DFT results

When a two-dimensional structure of PbTe is calculated with hybrid DFT (HSE06), the IP is 5.26 eV.
We ran DFT-PBEsol on Cr2Te3 in P-31c ((0001) plane strained biaxially by +3%) (remark: doubtful: the average over energy may be far from the value at the Fermi level itself, and can even change the other way) and found that its DOS within ~0.4 eV of E_F is 0.401 states/eV per atom.
When Sb2SrZn2 in P-3m1 (pressurized to 2 GPa) is calculated with MACE-MPA-0 (machine-learned potential), the volume per atom is 26.8 Å3/atom. Measurements on Sb2SrZn2 (P-3m1) at ambient pressure find a volume of 27.06 Å³/atom (diffraction).
When Co2Cs3F9 in P63/mmc is calculated with PBE+U, the ΔE_f is -2.64 eV/atom.